Experiment gives InVO4 (Cmcm) a bulk modulus of 69 GPa (powder, synchrotron X-ray diffraction in a diamond-anvil cell). monoclinic InVO₄ (C2/m) was studied in r²SCAN, where its bulk elastic modulus equals 131 GPa.
Within r²SCAN, Cs₂HgCd₂Te₃S (C2) (without spin polarization) is found to have a theoretical band gap of 1.83 eV.
KCuTe₄ (P2₁2₁2₁) was studied in r²SCAN, where its volume equals 33.1 Å³/atom.
Within phonons alone in r2SCAN, at 300 K, Ca₂Mg₂Cu₆Zn₉ (R-3m) (spin-orbit: if heavy) is found to have a phonon-limited electrical resistivity at 300 K of 16.49 uOhm cm and an electron MFP at 300 K (r²SCAN, incl. SOC correction if any) of 9.5 nm.
Within r2SCAN+D4, a (20-25) slab of WMo₆ (R-3m) is found to have a work function of 3.95 eV.
Within r2SCAN+rVV10, TiNiSb (P6₃mc) is found to have a heat of formation of -0.55 eV atom⁻¹.
(PH₄)Cl·3HF (P1) was studied in r2SCAN+rVV10, where its bulk elastic modulus equals 14 GPa.
ZnMoN₂ (P6₃mc) was studied in r2SCANh, of the electrons alone, at long wavelengths, where its birefringence Δn equals 0.630 and its refractive index (RI) equals 3.491.
Hg₂SO₄ (P2/c) was studied in HSE, where its theoretical band gap equals 3.12 eV.
Within r²SCAN, K₅O (Pmmn) is found to have a heat of formation of -0.56 eV atom⁻¹.
Within r²SCAN, HfGeI₆ (R3) is found to have a bulk elastic modulus of 9 GPa.
Ca₂LaTaO₆ (P2₁) (temperature: 300) was studied in HSE, where its largest principal value of the lattice thermal conductivity tensor at 300 K (HSE06, phonon BTE) equals 2.01 W/mK, its κL,avg (300 K, isotopically pure, BTE, HSE06) equals 1.91 W/mK, its fraction of the scattering of heat-carrying phonons arising from four-phonon (4ph) processes in an HSE06 Boltzmann transport calculation at 300 K equals 18.0 %, its MFP below which phonons contribute 50% of κ_lat at 300 K (HSE06, BTE) equals 25.0 nm, its κL along a at 300 K (HSE06, BTE) equals 2.01 W/mK and its HSE06-BTE κl ∥ b at 300 K equals 1.91 W/mK.
KSrIrWO₆ (F-43m) was studied in r2SCAN+U, where its static dielectric constant equals 20.4.
L21 Pd₂HfAl was studied in r²SCAN, where its heat of formation equals -0.83 eV atom⁻¹.
Within r²SCAN, Pb₆TeO₆F₆ (R-3) is found to have a density of 8.12 g/cm3, an energy relative to competing phases of 54 meV/atom and an atomisation energy per atom of 4.00 eV atom⁻¹.
Within r²SCAN, a (021) slab of ScO (Pmmn) is found to have a surface energy γ of 1.33 J m-2.
ScIn4S6 (C2/m) was studied in GGA-PBEsol, where its bulk elastic modulus equals 52 GPa.
Within r2SCAN+U, BaCuO₂ (Cmcm) is found to have a volume of 16.2 Å³/atom.
LiSnBi₃ (R3m) was studied in r²SCAN, where its volume equals 31.2 Å³/atom.
Ti2Nb3Co4CuGe5 (I-4m2) was studied in HSE, where its theoretical band gap equals 1.02 eV.
The (10-10) surface of Ag2Sn (P-3m1) was studied in r2SCAN+rVV10, where its surface energy γ equals 0.72 J m-2.
Sr₂AgInAsPH₂ (Pmna) was studied in r²SCAN, where its heat of formation equals -0.68 eV atom⁻¹.
Within r2SCANh, PtSbAs (P2₁3) is found to have a heat of formation of -0.59 eV atom⁻¹.
Within r2SCAN+rVV10, a (100) slab of InSi₂P (Pmn2₁) is found to have a surface energy γ of 0.99 J m-2.